ordered Sc₀.₆Ga₀.₄N in No. 12; DFT (PBE); calculated smallest valence-to-conduction band gap at the same k-point: 1.517 eV
half-Heusler titanium cobalt antimonide in No. 216; r²SCAN+rVV10; electron effective mass m*: 1.99 mₑ
Cd₃SeTe₂ in No. 156, under 1.5 GPa; PET-MAD-S 1.6 (machine-learned potential); lowest zone-centre optic mode frequency (negative when imaginary): 24.84 cm⁻¹
Fe₂MnGe₂ in No. 57; DFT (PBE); magnetic moment: 1.14 μ_B/atom
SnRuSr₂O₆ in No. 123; DFT (PBEsol) (remark: not the ground state); mean density of states in a window of roughly ±0.2 eV centred on E_F: 0.370 states/eV per atom; maximum spin magnetic moment on a single atom: 1.073 μB
Cd₃SSeTe in No. 44; PET-OMAD-S (machine-learned potential); mean atomic volume: 28.8 A^3/atom
Gd₃Ge₂Si₃ in No. 190; PBE+U; magnetic moment: 0.00 μ_B/atom
yttrium orthoaluminate in No. 155, under 4 GPa; DFT (PBEsol); calculated E_g: 4.18 eV
PZO in No. 38; RPBE; electron effective mass m*: 0.36 mₑ
NiPdCoRu in No. 47; DFT (PBE) (remark: doubtful); mean density of states in a window of roughly ±0.2 eV centred on E_F: 1.321 states/eV per atom
ordered Ga₀.₆In₀.₄N in No. 166; AM05; calculated E_g: 0.28 eV; vs expt.: Ga0.6In0.4N (alloy, P63mc): band gap = 2.05 eV (film, optical transmission)
rock-salt NbC in Fm-3m, +0.8% biaxial strain in the (001) plane; DFT (PBE) (remark: without LO-TO splitting); ω_max(Γ): 526 cm⁻¹; vs expt.: unstrained NbC (Fm-3m): zone-centre TO phonon = 17 THz, or 567 cm⁻¹ (zone-centre optical mode, TO and LO not distinguished)